First-principles data

zincblende iron mononitride; DFT-PBE; volume: 9.4 Å³/atom; vs experiment: volume = 9.99 Å³/atom (diffraction)
monoclinic GeSi11 (Cm, No. 8), ε_biax = +3.6% in the (001) plane; PET-MAD-S 1.6 (machine-learned potential); volume: 21.3 Å³/atom
monoclinic Mo4S5Se3 (Pm, No. 6); PET-OMAD-S+D3(BJ) (machine-learned potential); volume: 17.3 Å³/atom
Mg4Cu3O7 (R-3m); SevenNet-l3i5 (machine-learned potential); volume: 9.6 Å³/atom